SnGe2Te3 (I4/mmm) by GGA-PBE => unit-cell parameter a 4.347 angstrom, lattice parameter c 18.41 angstrom, mass density 6.175 g/cm3, mean nearest-neighbour distance 2.981 angstrom
AlB5P6 (Amm2), at 1.5 gigapascals by rev-vdW-DF2 => unit-cell parameter a 6.765 angstrom, length of lattice vector b 3.287 angstrom, lattice parameter c 17.51 angstrom, mass density 2.277 g/cm3, mean nearest-neighbour distance 1.885 angstrom, shortest Al nearest-neighbour distance 2.123 angstrom
ordered Hf0.25Zr0.25Ti0.5O2 (Pm), uniaxially strained by +0.75% along [010] by GGA-PBEsol => unit-cell parameter a 6.157 angstrom, length of lattice vector b 3.879 angstrom, lattice parameter c 9.274 angstrom, mass density 3.699 g/cm3, mean nearest-neighbour distance 1.894 angstrom, shortest Ti nearest-neighbour distance 1.787 angstrom
ordered ZnS0.5Se0.5 (P3m1), uniaxially strained by -1.5% along [0001] by GGA-PBEsol => unit-cell parameter a 3.896 angstrom, lattice parameter c 6.284 angstrom, mass density 4.861 g/cm3, mean nearest-neighbour distance 2.344 angstrom, shortest Se nearest-neighbour distance 2.408 angstrom, longest center-to-vertex distance in the Se coordination polyhedron 2.432 angstrom
Pb2SnI6 (P-3m1), (0001)-plane biaxial strain: -1.5% by rVV10 => unit-cell parameter a 4.517 angstrom, lattice parameter c 21.19 angstrom, mass density 5.743 g/cm3, mean nearest-neighbour distance 3.255 angstrom, shortest Sn nearest-neighbour distance 3.231 angstrom, longest center-to-vertex distance in the Sn coordination polyhedron 3.231 angstrom
WSTe (P3m1) by PBE+D3(BJ) => unit-cell parameter a 3.316 angstrom, lattice parameter c 25.88 angstrom, mass density 9.255 g/cm3, mean nearest-neighbour distance 2.547 angstrom
La2Cu9Mn3P7 (Pm) by GGA-PBE => unit-cell parameter a 9.586 angstrom, length of lattice vector b 3.893 angstrom, lattice parameter c 9.595 angstrom, conventional unit-cell parameter β 119.9 deg
Ga6AlAs7 (R3m), uniaxially strained by +1.5% along [1-100] by GGA-PBEsol => unit-cell parameter a 4.047 angstrom, lattice parameter c 68.46 angstrom, mass density 5.022 g/cm3, mean nearest-neighbour distance 2.454 angstrom, shortest Al nearest-neighbour distance 2.458 angstrom, longest center-to-vertex distance in the Al coordination polyhedron 2.467 angstrom
ordered In0.75Ga0.25Sb0.25As0.75 (Pmm2) by r²SCAN => unit-cell parameter a 4.310 angstrom, length of lattice vector b 4.335 angstrom, lattice parameter c 12.26 angstrom, mass density 5.514 g/cm3, mean nearest-neighbour distance 2.618 angstrom, shortest As nearest-neighbour distance 2.533 angstrom
ScAlO3 (R32), uniaxially strained by +2% along [0001] by GGA-PBEsol => unit-cell parameter a 5.045 angstrom, lattice parameter c 13.84 angstrom, mass density 3.918 g/cm3, mean nearest-neighbour distance 1.962 angstrom, shortest O nearest-neighbour distance 1.914 angstrom, longest center-to-vertex distance in the O coordination polyhedron 2.016 angstrom; vs experiment: unstrained ScAlO3 (perovskite, Pnma): density 4.28 g/cm³
TaNbO5 (I4mm) by GGA-PBEsol => unit-cell parameter a 5.239 angstrom, lattice parameter c 9.595 angstrom, mass density 4.462 g/cm3, mean nearest-neighbour distance 1.904 angstrom
Ta2Nb2CN3 (Cm) by r²SCAN => unit-cell parameter a 10.39 angstrom, length of lattice vector b 3.118 angstrom, lattice parameter c 5.454 angstrom, mass density 11.46 g/cm3, mean nearest-neighbour distance 2.160 angstrom, conventional unit-cell parameter β 99.39 deg
Pd6SiGe2 (P3), +2.4% biaxial strain in the (0001) plane by GGA-PBE => unit-cell parameter a 6.844 angstrom, lattice parameter c 3.379 angstrom, mass density 9.835 g/cm3, mean nearest-neighbour distance 2.517 angstrom, shortest Pd nearest-neighbour distance 2.469 angstrom, longest center-to-vertex distance in the Pd coordination polyhedron 3.353 angstrom
ordered Ta0.25Nb0.75N (P-6m2) by GGA-PBEsol => unit-cell parameter a 5.864 angstrom, lattice parameter c 2.860 angstrom, mass density 10.05 g/cm3, mean nearest-neighbour distance 2.208 angstrom, shortest Nb nearest-neighbour distance 2.213 angstrom, longest center-to-vertex distance in the Nb coordination polyhedron 2.224 angstrom
Ti2MoPtSi4 (Pm) by r²SCAN => unit-cell parameter a 4.820 angstrom, length of lattice vector b 3.739 angstrom, lattice parameter c 6.484 angstrom, mass density 7.099 g/cm3, mean nearest-neighbour distance 2.442 angstrom, conventional unit-cell parameter β 92.48 deg
Cs4GaVAs4 (I222), (010)-plane biaxial strain: -3.6% by GGA-PBEsol => unit-cell parameter a 5.994 angstrom, length of lattice vector b 8.101 angstrom, lattice parameter c 13.90 angstrom, mass density 4.685 g/cm3, mean nearest-neighbour distance 2.783 angstrom, shortest As nearest-neighbour distance 2.367 angstrom
TiBiFe2O6 (R3) by GGA-PBEsol => unit-cell parameter a 5.270 angstrom, lattice parameter c 14.06 angstrom, mass density 6.845 g/cm3, mean nearest-neighbour distance 1.984 angstrom, shortest Fe nearest-neighbour distance 1.951 angstrom, longest center-to-vertex distance in the Fe coordination polyhedron 2.153 angstrom
Nb3ReS4Se4 (P3m1) by r²SCAN+D3(BJ) => unit-cell parameter a 3.374 angstrom, lattice parameter c 24.69 angstrom, mass density 6.200 g/cm3, mean nearest-neighbour distance 2.489 angstrom, shortest Se nearest-neighbour distance 2.519 angstrom, longest center-to-vertex distance in the Se coordination polyhedron 2.598 angstrom
MnRuAs (P-62m), at 1.5 gigapascals by GGA-PBEsol => unit-cell parameter a 6.426 angstrom, lattice parameter c 3.558 angstrom, mass density 9.042 g/cm3, mean nearest-neighbour distance 2.483 angstrom, shortest Ru nearest-neighbour distance 2.422 angstrom, longest center-to-vertex distance in the Ru coordination polyhedron 2.430 angstrom; vs experiment: MnRuAs (P-62m) at ambient pressure: a = 6.518, c = 3.619 Å
MgGeO3 (Cm), uniaxially strained by +0.5% along [100] by r²SCAN => unit-cell parameter a 12.47 angstrom, length of lattice vector b 2.967 angstrom, lattice parameter c 5.994 angstrom, mass density 4.476 g/cm3, mean nearest-neighbour distance 1.826 angstrom, shortest O nearest-neighbour distance 1.718 angstrom; vs experiment: unstrained MgGeO3 (ilmenite, R-3): density 4.97 g/cm³
ordered Zr0.75Hf0.25O2 (Amm2) by GGA-PBE => unit-cell parameter a 3.615 angstrom, length of lattice vector b 7.226 angstrom, lattice parameter c 10.54 angstrom, mass density 7.001 g/cm3, mean nearest-neighbour distance 2.074 angstrom, shortest Zr nearest-neighbour distance 2.077 angstrom
KOs2S6 (Fd-3m), at 2 gigapascals by r²SCAN => unit-cell parameter a 11.81 angstrom, mass density 4.940 g/cm3, mean nearest-neighbour distance 2.440 angstrom, shortest K nearest-neighbour distance 3.420 angstrom, longest center-to-vertex distance in the K coordination polyhedron 3.420 angstrom, volume strain ε_V -3.775 %
Mn3Fe3Ga2 (C2/m) by GGA-PBEsol => unit-cell parameter a 7.862 angstrom, length of lattice vector b 3.629 angstrom, lattice parameter c 7.381 angstrom, mass density 8.445 g/cm3, mean nearest-neighbour distance 2.501 angstrom, conventional unit-cell parameter β 118.2 deg
TiRuCo2Si8 (P2/m), at 4 gigapascals by r²SCAN => unit-cell parameter a 6.146 angstrom, length of lattice vector b 3.686 angstrom, lattice parameter c 7.530 angstrom, mass density 4.956 g/cm3, mean nearest-neighbour distance 2.297 angstrom
Ge4Si3C3 (R3m), at 3 GPa by GGA-PBEsol => unit-cell parameter a 3.472 angstrom, lattice parameter c 43.99 angstrom, mass density 4.456 g/cm3, mean nearest-neighbour distance 2.054 angstrom, shortest Ge nearest-neighbour distance 1.935 angstrom, longest center-to-vertex distance in the Ge coordination polyhedron 2.361 angstrom
ScFeGe (P-62m) by GGA-PBE => unit-cell parameter a 6.482 angstrom, lattice parameter c 3.966 angstrom, mass density 5.988 g/cm3, mean nearest-neighbour distance 2.583 angstrom, shortest Fe nearest-neighbour distance 2.470 angstrom, longest center-to-vertex distance in the Fe coordination polyhedron 2.574 angstrom; vs experiment: a = 6.547 Å
AgCu7O4 (R-3m) by GGA-PBE => unit-cell parameter a 6.116 angstrom, lattice parameter c 15.38 angstrom, mass density 6.165 g/cm3, mean nearest-neighbour distance 1.880 angstrom
CdIn2SiO6 (P-6m2) by PBE+D3(BJ) => unit-cell parameter a 3.472 angstrom, lattice parameter c 12.33 angstrom, mass density 6.012 g/cm3, mean nearest-neighbour distance 1.945 angstrom
Ag6TeSe5 (P3m1), uniaxially strained by -1.5% along [0001] by GGA-PBEsol => unit-cell parameter a 4.316 angstrom, lattice parameter c 18.40 angstrom, mass density 6.541 g/cm3, mean nearest-neighbour distance 2.531 angstrom, shortest Ag nearest-neighbour distance 2.546 angstrom, longest center-to-vertex distance in the Ag coordination polyhedron 2.696 angstrom
MoReS4 (Pmma), uniaxially strained by +3% along [010] by PBE+D3(BJ) => unit-cell parameter a 11.95 angstrom, length of lattice vector b 3.203 angstrom, lattice parameter c 5.411 angstrom, mass density 6.580 g/cm3, mean nearest-neighbour distance 2.387 angstrom, shortest S nearest-neighbour distance 2.365 angstrom
Li7TaO6 (R3), +0.5% biaxial strain in the (0001) plane by GGA-PBE => unit-cell parameter a 5.601 angstrom, lattice parameter c 14.66 angstrom, mass density 4.071 g/cm3, mean nearest-neighbour distance 1.943 angstrom, shortest Ta nearest-neighbour distance 1.999 angstrom, longest center-to-vertex distance in the Ta coordination polyhedron 2.049 angstrom
AlVO2Se2 (P-6m2), at 2 gigapascals by PBE+D3(BJ) => unit-cell parameter a 2.754 angstrom, lattice parameter c 12.90 angstrom, mass density 5.247 g/cm3, mean nearest-neighbour distance 2.355 angstrom, shortest Al nearest-neighbour distance 2.754 angstrom, longest center-to-vertex distance in the Al coordination polyhedron 3.026 angstrom